marcasite-type RuSb2 (space group Pnnm); r²SCAN0; calculated energy gap: 1.25 eV; vs measured: band gap = 0.3 eV (powder, 300 K, thermal activation of conductivity)